When η2-AlCu in C2/m, #12 (+1.6% isotropic strain within the (100) plane) is calculated with r2SCAN, the density of states within about 0.2 eV of the Fermi energy is 0.204 states/eV per atom.
We ran r2SCAN+rVV10 on scandium aluminum gallium nitride (Sc$_{8}$AlGaN$_{10}$) in R$\bar{3}$m, #166 and found that its theoretical electronic band gap is 0.62 eV.
We ran PET-OMat-S (machine-learned potential) on vanadium tungsten nitride (VWN$_{2}$) in Pmm2, #25 (under uniaxial strain of -2.4% in the [001] direction) and found that its energy relative to the unstrained structure is 9.735 meV/atom and its uniaxial normal stress (compression negative) is -13.87 GPa.
When δ′-Ti2N in I41/amd (+1.5% biaxial strain in the (001) plane, other dimensions held) is calculated with AM05, the density of states within about 0.2 eV of the Fermi energy is 0.444 states/eV per atom, the energy relative to the unstrained structure is 9.334 meV/atom and the mean biaxial stress (tension positive) is 7.339 GPa.
When magnesium cadmium zinc oxide (MgCdZn$_{2}$O$_{4}$) in Amm2, #38 (+1.2% isotropic strain within the (001) plane) is calculated with PBE, the hole effective mass (harmonic mean over directions) is 0.511 mₑ, the energy relative to the unstrained structure is 1.992 meV/atom and the mean biaxial stress (tension positive) is 2.006 GPa.
We ran MACE-MPA-0 (machine-learned potential) on the Nb-Ga-Al compound Nb$_{4}$Ga$_{3}$Al in Pmmm, #47 and found that its isotropic shear modulus μ (Hill approximation) is 45.75 GPa and its polycrystalline Young's modulus (Hill) is 126.1 GPa.
We ran PET-OMAD-S (machine-learned potential) on barium titanium tin oxide (Ba$_{2}$TiSnO$_{6}$) in Fm$\bar{3}$m, #225 (+0.75% isotropic strain within the (110) plane) and found that its energy relative to the unstrained structure is 1.517 meV/atom and its mean biaxial stress (tension positive) is 2.391 GPa.
When GeSi$_{3}$ in R3m, #160 (-2% isotropic strain within the (0001) plane) is calculated with LDA, the minimum optical phonon frequency ω$_{min}$ at the Γ point (imaginary modes negative) is 93.72 cm-1.
When La7Co4C9 in C2/m is calculated with PBE, the average volume per atom is 16.9 Å3/atom.
We ran SevenNet-l3i5 (machine-learned potential) on hafnium titanium nitride (Hf$_{4}$TiN$_{5}$) in R$\bar{3}$m, #166 and found that its average volume per atom is 11.3 Å3/atom.
When Ga$_{3}$AlPAs$_{3}$ in Pm, #6 is calculated with SevenNet-0 (machine-learned potential), the average volume per atom is 22.9 Å3/atom.
We ran PBE+D3(BJ) on tsumoite (BiTe) and found that its isotropic shear modulus μ (Hill approximation) is 24.84 GPa, its polycrystalline Young's modulus (Hill) is 61.99 GPa, its C11 is 77.85 GPa, its C12 is 19.20 GPa, its C13 is 30.28 GPa and its C33 is 55.00 GPa.
When SbVO$_{4}$ in I$\bar{4}$m2, #119 (at the lattice parameters of SbTaO$_{4}$) is calculated with PBEsol, the mean NN distance is 1.991 Å and the avg. NN distance at the V site (6 neighbors) is 1.975 Å.
When B2 CoAl in Pm-3m (on the lattice of CoFe) is calculated with PBEsol, the bulk modulus B$_{0}$ is 218 GPa. Experiment gives unstrained CoAl (CsCl type, Pm-3m) a bulk modulus of 162 GPa.
We ran r2SCAN on Mg$_{3}$CdGe$_{2}$Si$_{2}$N$_{8}$ in P1, #1 (at the lattice parameters of Mg$_{3}$ZnGe$_{2}$Si$_{2}$N$_{8}$) and found that its hole effective mass (harmonic mean over directions) is 1.148 mₑ.
We ran PBEsol on Cd$_{3}$Zn$_{3}$SSe$_{5}$ in P3m1, #156 and found that its a-axis length is 4.100 Å, its unit cell dimension c is 20.34 Å, its ρ is 5.385 g/cm3 and its mean NN distance is 2.474 Å.
When vanadium niobium nitride (V$_{2}$NbN$_{3}$) in P$\bar{6}$m2, #187 is calculated with PBEsol (remark: doubtful: it includes the strain energy of another functional's geometry), the enthalpy of formation is -1.53 eV/atom.
We ran rev-vdW-DF2 on MgSnO2 in P4mm (remark: doubtful) and found that its hole effective mass (harmonic mean over directions) is 2.660 mₑ.
When BN in P6$_{3}$/mmc, #194 (-1% isotropic strain within the (0001) plane) is calculated with r2SCAN+rVV10 (remark: without LO-TO splitting), the highest phonon wavenumber at q = 0 (without LO–TO splitting) is 1433 cm-1. Measurements on unstrained BN (hexagonal, AA' stacking, P63/mmc) find a highest zone-centre phonon of 1367 cm⁻¹ (infrared spectroscopy).
When In$_{2}$NP in P$\bar{6}$m2, #187 is calculated with LDA (remark: doubtful), the density of states within about 0.2 eV of the Fermi energy is 0.163 states/eV per atom.
We ran PBEsol on ruthenium platinum nickel germanide (RuPt$_{2}$NiGe$_{4}$) in Pm, #6 and found that its average volume per atom is 15.2 Å3/atom.
When niobium manganese carbide (NbMnC) in I$\bar{4}$m2, #119 is calculated with r2SCAN, the density of states within about 0.2 eV of the Fermi energy is 0.609 states/eV per atom, the spin polarisation near the Fermi level is 4.96 % and the largest single-site spin moment (m$_{max}$) is 3.043 μB.
We ran PBEsol+D3(BJ)-ATM on indium gallium aluminum oxide (In$_{2}$GaAlO$_{6}$) in P$\bar{6}$m2, #187 (remark: without LO-TO splitting) and found that its highest phonon wavenumber at q = 0 (without LO–TO splitting) is 730 cm-1.
We ran PBEsol on bismuth ruthenium iron oxide (Bi$_{2}$RuFeO$_{6}$) in R3, #146 (-3.6% (0001) biaxial strain, out-of-plane dimension fixed) and found that its density of states within about 0.2 eV of the Fermi energy is 0.662 states/eV per atom, its spin polarisation near the Fermi level is 11.11 %, its largest single-site spin moment (m$_{max}$) is 3.360 μB, its energy relative to the unstrained structure is 45.36 meV/atom and its mean biaxial stress (tension positive) is -17.27 GPa.